Calculated properties

## orthorhombic GaSr2 in Pnma, #62
r²SCAN+rVV10 results
formation enthalpy: -0.31 eV atom⁻¹

## tetragonal AlBaFGe in P4/nmm, #129
r²SCAN+rVV10 results
formation enthalpy: -1.93 eV atom⁻¹

## orthorhombic Ni2PdSi in Cmcm, #63
r2SCAN meta-GGA results
formation enthalpy: -0.45 eV atom⁻¹

## hexagonal AuO2Y in P63/mmc, #194
r2SCAN meta-GGA results
formation enthalpy: -2.45 eV atom⁻¹

## rhombohedral O3Sc2 in R-3c, #167
r2SCAN meta-GGA results
formation enthalpy: -3.82 eV atom⁻¹
observed: O3Sc2 (Ia-3): formation enthalpy -1908 kJ/mol (298 K, Kubaschewski thermochemical tables)

## monoclinic GaIrLa2 in P21/m, #11
r2SCAN meta-GGA results
formation enthalpy: -0.74 eV atom⁻¹

## rhombohedral Se4Sn3 in R-3m, #166
r²SCAN+rVV10 results
formation enthalpy: -0.42 eV atom⁻¹

## monoclinic O4ReV in C2/m, #12
r2SCAN meta-GGA results
formation enthalpy: -2.16 eV atom⁻¹

## trigonal LiTe6Zr3 in P-31m, #162
rev-vdW-DF2 results
formation enthalpy: -0.94 eV atom⁻¹

## orthorhombic Mg3O4Zn in Pmn21, #31
r²SCAN+rVV10 results
formation enthalpy: -2.59 eV atom⁻¹

## orthorhombic Cu2MnS3 in Fdd2, #43
r2SCAN meta-GGA results
formation enthalpy: -0.56 eV atom⁻¹

## hexagonal Au2Ga2Zn in P63/mmc, #194
r2SCAN meta-GGA results
formation enthalpy: -0.19 eV atom⁻¹